Computed values

| Crystal | Symmetry | Functional | Remark | Result | experiment |
|---|---|---|---|---|---|
| CaSb2F12 | P-1 | r2SCAN+rVV10 | - | gap slope with pressure -2.0 meV/GPa; theoretical gap slope with log volume 0.04 eV; theoretical least direct gap slope with log volume 0.08 eV; hydrostatic bulk modulus 18.9 GPa | - |
| EuCl3 | P2_1/m | r2SCAN+rVV10 | - | gap slope with pressure 11.1 meV/GPa; theoretical gap slope with log volume -0.41 eV; theoretical least direct gap slope with log volume -0.87 eV; log moment slope with log volume 0.13; hydrostatic bulk modulus 37.0 GPa | - |
| Mg3Rb4H10 | Cmce | r2SCAN meta-GGA | - | gap slope with pressure 44.2 meV/GPa; theoretical gap slope with log volume -0.99 eV; theoretical least direct gap slope with log volume -1.18 eV; hydrostatic bulk modulus 22.3 GPa | - |
| ScAgBaTe3 | Cmcm | r2SCAN+rVV10 | - | gap slope with pressure -41.2 meV/GPa; theoretical gap slope with log volume 1.77 eV; theoretical least direct gap slope with log volume 1.16 eV; hydrostatic bulk modulus 42.9 GPa | - |
| Cu3PO4F3 | R3 | r2SCAN meta-GGA | - | gap slope with pressure 14.7 meV/GPa; theoretical gap slope with log volume -0.62 eV; theoretical least direct gap slope with log volume -1.20 eV; log moment slope with log volume -0.04; hydrostatic bulk modulus 42.3 GPa | - |
| Sn2ZnBeAs4 | I-4 | r2SCAN meta-GGA | - | gap slope with pressure 64.9 meV/GPa; theoretical gap slope with log volume -4.23 eV; theoretical least direct gap slope with log volume -4.23 eV; hydrostatic bulk modulus 65.2 GPa | - |
| Ba3AlAs3 | Cmce | r2SCAN+rVV10 | - | gap slope with pressure -38.9 meV/GPa; theoretical gap slope with log volume 1.61 eV; theoretical least direct gap slope with log volume 0.92 eV; hydrostatic bulk modulus 41.5 GPa | - |
| TiMnMg2N4 | P2/m | r2SCAN meta-GGA | - | gap slope with pressure -9.4 meV/GPa; theoretical gap slope with log volume 2.03 eV; theoretical least direct gap slope with log volume 2.03 eV; log moment slope with log volume 0.52; hydrostatic bulk modulus 215 GPa | - |
| WMoTe2Se2 | P-3m1 | r2SCAN+rVV10 | - | gap slope with pressure 32.7 meV/GPa; theoretical gap slope with log volume -1.20 eV; theoretical least direct gap slope with log volume -1.23 eV; hydrostatic bulk modulus 36.6 GPa | - |
| C12H8O2N4 | C2/m | r2SCAN+rVV10 | - | gap slope with pressure -91.8 meV/GPa; theoretical gap slope with log volume 1.36 eV; theoretical least direct gap slope with log volume 1.20 eV; hydrostatic bulk modulus 14.8 GPa | - |
| Ba3Rh2O9 | R-3c | r2SCAN meta-GGA | - | gap slope with pressure -13.8 meV/GPa; theoretical gap slope with log volume 1.08 eV; theoretical least direct gap slope with log volume 1.20 eV; log moment slope with log volume 0.36; hydrostatic bulk modulus 78.8 GPa | - |
| TbNaSe2 | R-3m | r2SCAN+rVV10 | 4f levels left out | gap slope with pressure -53.6 meV/GPa; theoretical gap slope with log volume 2.32 eV; theoretical least direct gap slope with log volume 1.33 eV; hydrostatic bulk modulus 43.3 GPa | - |
| La4O4Se3 | Amm2 | r2SCAN meta-GGA | - | gap slope with pressure -16.1 meV/GPa; theoretical gap slope with log volume 1.29 eV; hydrostatic bulk modulus 80.3 GPa | - |
| Co4Gd8Ba5O21 | I4/m | r2SCAN+U | - | gap slope with pressure -25.3 meV/GPa; theoretical gap slope with log volume 3.20 eV; theoretical least direct gap slope with log volume 3.20 eV; log moment slope with log volume 0.02; hydrostatic bulk modulus 127 GPa | - |
| AgBiF4 | P4/mmm | r2SCAN meta-GGA | - | gap slope with pressure -26.3 meV/GPa; theoretical gap slope with log volume 2.09 eV; theoretical least direct gap slope with log volume 1.84 eV; hydrostatic bulk modulus 79.4 GPa | - |
| CaSi2O5 | P-1 | r2SCAN meta-GGA | - | gap slope with pressure 64.2 meV/GPa; theoretical gap slope with log volume -7.59 eV; theoretical least direct gap slope with log volume -7.80 eV; hydrostatic bulk modulus 118 GPa | CaSi2O5 (titanite A2/a, C2/c): bulk modulus = 178.2 GPa (isothermal, A2/a phase stable above about 0.2 GPa, K' fixed at 4, high-pressure X-ray diffraction) |
| Ti6Bi7SrO24 | P1 | r2SCAN meta-GGA | - | gap slope with pressure -24.2 meV/GPa; theoretical gap slope with log volume 2.08 eV; theoretical least direct gap slope with log volume 0.27 eV; hydrostatic bulk modulus 86.0 GPa | - |
| C8H22I6N2 | P-1 | r2SCAN+rVV10 | - | gap slope with pressure -136 meV/GPa; theoretical gap slope with log volume 1.35 eV; theoretical least direct gap slope with log volume 1.37 eV; hydrostatic bulk modulus 9.9 GPa | - |
| RhGeF6 | P-1 | r2SCAN meta-GGA | - | gap slope with pressure -11.4 meV/GPa; theoretical gap slope with log volume 0.42 eV; theoretical least direct gap slope with log volume 0.75 eV; log moment slope with log volume 0.17; hydrostatic bulk modulus 36.5 GPa | - |
| SnS2O6F2 | P2_1/c | r2SCAN+rVV10 | - | gap slope with pressure 1.0 meV/GPa; theoretical gap slope with log volume -0.02 eV; theoretical least direct gap slope with log volume -0.88 eV; hydrostatic bulk modulus 19.8 GPa | - |
| CuAsF6 | P-31c | r2SCAN meta-GGA | - | gap slope with pressure -15.4 meV/GPa; theoretical gap slope with log volume 0.33 eV; theoretical least direct gap slope with log volume 0.33 eV; hydrostatic bulk modulus 21.7 GPa | - |
| C10H11NO2 | P-1 | r2SCAN+rVV10 | - | gap slope with pressure -135 meV/GPa; theoretical gap slope with log volume 1.91 eV; theoretical least direct gap slope with log volume 1.98 eV; hydrostatic bulk modulus 14.2 GPa | - |
| TiGd4O4Se4 | C2/m | r2SCAN meta-GGA | - | gap slope with pressure 10.8 meV/GPa; theoretical gap slope with log volume -0.83 eV; log moment slope with log volume 0.01; hydrostatic bulk modulus 77.2 GPa | - |
| NH4AgMoS4 | I-4 | r2SCAN+rVV10 | - | gap slope with pressure -5.4 meV/GPa; theoretical gap slope with log volume 0.11 eV; theoretical least direct gap slope with log volume 0.10 eV; hydrostatic bulk modulus 20.5 GPa | - |
| MnCa2GeO6 | P2_1/c | r2SCAN+U | - | gap slope with pressure 31.5 meV/GPa; theoretical gap slope with log volume -6.13 eV; theoretical least direct gap slope with log volume -6.06 eV; log moment slope with log volume 0.56; hydrostatic bulk modulus 194 GPa | - |
| Ca2CdP2 | Cmc21 | r2SCAN meta-GGA | - | gap slope with pressure -29.1 meV/GPa; theoretical gap slope with log volume 1.49 eV; hydrostatic bulk modulus 51.3 GPa | - |
| MoBaO4 | I4_1/amd | r2SCAN meta-GGA | - | gap slope with pressure -6.8 meV/GPa; theoretical gap slope with log volume 0.37 eV; theoretical least direct gap slope with log volume -0.19 eV; hydrostatic bulk modulus 55.1 GPa | MoBaO4 (scheelite, I41/a): bulk modulus = 56 GPa (high-pressure synchrotron powder X-ray diffraction) |
| Be3ZnSe4 | P-43m | r2SCAN meta-GGA | - | gap slope with pressure -24.8 meV/GPa; theoretical gap slope with log volume 1.88 eV; theoretical least direct gap slope with log volume 1.88 eV; hydrostatic bulk modulus 75.8 GPa | - |
| YAl3O6 | C2/c | r2SCAN meta-GGA | - | gap slope with pressure 41.7 meV/GPa; theoretical gap slope with log volume -7.09 eV; theoretical least direct gap slope with log volume -7.49 eV; hydrostatic bulk modulus 170 GPa | - |
| C11H9N3O4 | P21/m | r2SCAN+rVV10 | - | gap slope with pressure -53.6 meV/GPa; theoretical gap slope with log volume 0.92 eV; theoretical least direct gap slope with log volume 0.58 eV; hydrostatic bulk modulus 17.2 GPa | - |
| C4H9NO4S | Pc | r2SCAN+rVV10 | - | gap slope with pressure 22.6 meV/GPa; theoretical gap slope with log volume -0.35 eV; theoretical least direct gap slope with log volume 1.16 eV; hydrostatic bulk modulus 15.3 GPa | - |
| ruarsite (RuAsS) | P21/c | r2SCAN meta-GGA | - | gap slope with pressure 6.2 meV/GPa; theoretical gap slope with log volume -1.03 eV; theoretical least direct gap slope with log volume -1.83 eV; hydrostatic bulk modulus 165 GPa | - |